Zr3Sn3N8 (R3) / DFT-PBEsol (remark: doubtful: it includes the strain energy of another functional's geometry) / energy of formation -0.60 eV/atom
Sr2NbSnO6 (I4/m) / SevenNet-0 (machine-learned potential) / energy of formation -2.50 eV/atom
trigonal Ge2SbScS5 (P3m1, no. 156) / MACE-MPA-0 (machine-learned potential) (remark: doubtful: it includes the strain energy of another functional's geometry) / energy of formation -0.65 eV/atom
Pb2SSe (Pmmn) / DFT-PBE / energy of formation -0.55 eV/atom
monoclinic AlGa5P4As2 (Cm, no. 8) / DFT (r2SCAN) (remark: doubtful: it includes the strain energy of another functional's geometry) / energy of formation -0.52 eV/atom
monoclinic Ni6Pd2GeSi7 (Pm, no. 6) / MACE-MPA-0 (machine-learned potential) / energy of formation -0.48 eV/atom
HfZr3O8 (P-42m) / DFT-PBEsol (remark: doubtful: it includes the strain energy of another functional's geometry) / energy of formation -3.54 eV/atom
hexagonal GaZn3PAs2 (P-6m2, no. 187) / DFT-PBEsol / energy of formation 0.02 eV/atom
wurtzite ZnTe (P6_3mc, no. 186) / r2SCAN+D3(BJ) (remark: doubtful: it includes the strain energy of another functional's geometry) / energy of formation -0.52 eV/atom; vs lab value: ZnTe (F-43m): formation enthalpy = -30 kcal/mol (298 K)
monoclinic SnTl2CdSb4 (Cm, no. 8) / PET-OMAD-S (machine-learned potential) / energy of formation 0.10 eV/atom
tetragonal Al2GaInN4 (P-42m, no. 111) / RPBE / energy of formation -0.58 eV/atom
cubic perovskite AlYO3 (Pm-3m, no. 221) / PW91 (remark: doubtful: it includes the strain energy of another functional's geometry) / energy of formation -3.24 eV/atom; vs lab value: AlYO3 (perovskite, Pnma): formation enthalpy = -1813.4 kJ/mol (298 K)
tetragonal Ti2CaBaO6 (P4/mmm, no. 123) / DFT (LDA) / energy of formation -3.47 eV/atom
rhombohedral Zn5Ca2O7 (R3m, no. 160) / MACE-MPA-0 (machine-learned potential) / energy of formation -1.88 eV/atom
Pb2TiHfO6 (Amm2) / revPBE (remark: doubtful: it includes the strain energy of another functional's geometry) / energy of formation -2.32 eV/atom
orthorhombic NbLaBa2O6 (Pmm2, no. 25) / SevenNet-0 (machine-learned potential) / energy of formation -2.94 eV/atom
tetragonal Cr2WNbN2 (P4mm, no. 99) / DFT (r2SCAN) (remark: doubtful: it includes the strain energy of another functional's geometry) / energy of formation -0.48 eV/atom
trigonal AlScBiN3 (P3m1, no. 156) / PET-MAD-S 1.6 (machine-learned potential) / energy of formation -0.75 eV/atom
orthorhombic Tl5GdDy2 (Cmcm, no. 63) / PBE+U / energy of formation -0.29 eV/atom
rhombohedral AlBiO3 (R32, no. 155) / DFT (LDA) (remark: doubtful: it includes the strain energy of another functional's geometry) / energy of formation -2.05 eV/atom
wurtzite GaN (P63mc) / MACE-MPA-0 (machine-learned potential) / energy of formation -0.54 eV/atom; vs lab value: formation enthalpy = -100 kJ/mol, or -0.54 eV/atom
laffittite (HgAgAsS3) / DFT (r2SCAN) / energy of formation -0.22 eV/atom
Au3Ag2 (P-3m1) / DFT-PBEsol / energy of formation 0.14 eV/atom
magnetite (Fe3O4) (Fd-3m, no. 227) / DFT (r2SCAN) (remark: doubtful: it includes the strain energy of another functional's geometry) / energy of formation -1.67 eV/atom; vs lab value: formation enthalpy = -1118.4 kJ/mol (magnetite, 298.15 K)
monoclinic Zr2Hf4CS5 (Cm, no. 8) / AM05 (remark: doubtful: it includes the strain energy of another functional's geometry) / energy of formation -1.33 eV/atom
rhombohedral Zn5STe4 (R3m, no. 160) / LAK (remark: doubtful: it includes the strain energy of another functional's geometry) / energy of formation -0.65 eV/atom
rhombohedral HfMg2SiO6 (R3, no. 146) / DFT (r2SCAN) (remark: doubtful: it includes the strain energy of another functional's geometry) / energy of formation -3.21 eV/atom
monoclinic PbSi3Ge4 (Cm, no. 8) / PET-MAD-S 1.6 (machine-learned potential) / energy of formation 0.15 eV/atom
hexagonal InGe (P6_3/mmc, no. 194) / PET-MAD-S 1.6 (machine-learned potential) / energy of formation 0.26 eV/atom
Hg3Zn2S3Se2 (Cm) / PET-OMat-S (machine-learned potential) / energy of formation -0.38 eV/atom
rhombohedral GaAuSSe (R3m, no. 160) / MACE-MPA-0 (machine-learned potential) (remark: doubtful: it includes the strain energy of another functional's geometry) / energy of formation -0.28 eV/atom
ZrGe2O6 (C222) / DFT-PBEsol / energy of formation -2.18 eV/atom